| compound | symmetry | system | method | remark | result | measured |
|---|---|---|---|---|---|---|
| CsRbSn2P2 | Pmc21 | (011) surface | DFT-r2SCAN | - | surface energy γ 0.20 J/m2 | - |
| MnHfTe | P4/nmm | - | DFT-r2SCAN | the magnetic order is undecided | magnetic moment 0.95 μ_B/atom | - |
| RbCl·H2O | Pmm2 | - | r2SCAN+rVV10 | - | crystallographic density Dx 2.30 g/cm3; formation energy with respect to competing phases 34 meV per atom; cohesive energy 3.45 eV/atom | - |
| Li2SrCaGa2N4 | P21/c | - | an estimate of Ce³⁺'s light (r2SCAN+U ΔSCF and a learned potential's force constants, scaled to measurement) | - | est. Ce(III) 5d-to-4f transition energy in emission 1.98 eV | - |
| AlPoAt | Pnma | - | r2SCAN+rVV10 | - | magnetic moment 0.00 μ_B/atom | - |
| Sc4Ta2C5 | P1 | - | DFT-r2SCAN | - | bulk modulus K 163 GPa | - |
| Ga2Ni2Li2Si | R-3m | - | DFT-PBEsol | - | magnetic moment 0.00 μ_B/atom | - |
| AlRe2Ge(110) | P4mm | - | DFT-r2SCAN | - | work function φ 4.45 eV | - |
| Mo3Nb2O14 | Cm | non-spin-polarized | r2SCAN+rVV10 | - | formation energy from the elements -2.37 eV/atom | - |
| Sn3Ga8O16 | P-3m1 | - | DFT-r2SCAN | - | rigidity modulus 17 GPa; Young's modulus (Y) 45 GPa | - |
| Mg2CaB30C6N24 | P-3 | - | DFT-r2SCAN | - | formation energy from the elements -1.04 eV/atom | - |
| AlSi4C4N | Pmn2_1 | - | DFT-r2SCAN | - | crystallographic density Dx 3.23 g/cm3; formation energy with respect to competing phases 26 meV per atom; cohesive energy 6.29 eV/atom | - |
| Ti7InAl2B8Sb | P3m1 | - | DFT-r2SCAN | - | area-averaged γ of the equilibrium crystal shape (ECS) 0.39 J/m2; fractional area of the dominant set of symmetry-equivalent faces on the Wulff polyhedron 89 %; elongation of the equilibrium crystal habit 1 | - |
| antiperovskite InLa3N | Pm-3m | - | DFT-PBEsol | - | rigidity modulus 45 GPa; Young's modulus (Y) 112 GPa | - |
| tetragonal SnBaF4 | - | - | r2SCAN+rVV10 | - | formation energy from the elements -3.40 eV/atom | - |
| anhydrite (CaSO4) | - | - | HSEsol | - | volume per atom 12.5 Å³/atom | volume 12.71 Å³/atom (diffraction) |
| Pt35GeS36 | Pmm2 | - | r2SCANh | - | crystallographic density Dx 9.97 g/cm3 | - |
| Y5Si4 | P2_1/c | - | DFT-r2SCAN | - | bulk modulus K 76 GPa | - |
| Hg2Cu | Immm | - | DFT-r2SCAN | - | crystallographic density Dx 13.66 g/cm3; cohesive energy 1.41 eV/atom; DOS at EF 0.321 per eV per atom | - |
| Al2SiO2N2(110) | P4_122 | - | DFT-r2SCAN | - | ionization energy 5.64 eV | - |
| Hf2CoTe2 | C2/m | - | r2SCAN+rVV10 | - | magnetic moment 0.00 μ_B/atom | - |
| Al8C3N4 | R-3m | - | DFT-HSE06 | - | crystallographic density Dx 3.11 g/cm3; formation energy with respect to competing phases 121 meV per atom | density 3.05 g/cm³ |
| Nb2C(01-13) | P-3m1 | - | DFT-r2SCAN | - | surface energy γ 2.79 J/m2 | - |
| Ni5Co24 | I-43m | - | DFT-r2SCAN | - | formation energy from the elements 0.06 eV/atom | - |
| NaSiBO4 | I-4 | (100) surface | r2SCAN+rVV10 | a learned potential puts a cut that couldn't be used 0.12 J/m² lower | VBM depth below vacuum (semi-local functional) 8.80 eV; semilocal EA 2.18 eV | - |
| V4AlMg2LiO8 | I-42d | - | r2SCAN+U | - | rigidity modulus 114 GPa; Young's modulus (Y) 281 GPa | - |
| AgFeMo2O8 | C2/c | - | r2SCAN+U | - | crystallographic density Dx 4.51 g/cm3; formation energy with respect to competing phases 8 meV per atom | - |
| PtCa8Ge15O40 | Cm | gap: own, wavelength: 589, thickness: 500 | DFT-r2SCAN | - | theoretical absorption onset relative to the band gap 0.46 eV; theoretical Kane energy at the minimum direct band gap 0.00 eV; 589 nm refractive index 1.95; birefringence value (Δn) at λ = 589 nm 0.106 | - |
| CuTi4O2(10-13) | P6_3/mmc | - | DFT-r2SCAN | - | surface energy γ 1.65 J/m2 | - |
| cubic Laves phase LaAl2 | Fd-3m | (331) surface | DFT-r2SCAN | - | work function φ 3.09 eV | - |
| C54 TiGe2(001) | - | - | r2SCAN+rVV10 | - | surface energy γ 1.88 J/m2 | - |
| LuPtSn | F-43m | - | DFT-r2SCAN | - | crystallographic density Dx 11.69 g/cm3; formation energy with respect to competing phases 11 meV per atom; cohesive energy 5.54 eV/atom; DOS at EF 0.82 per eV per atom | - |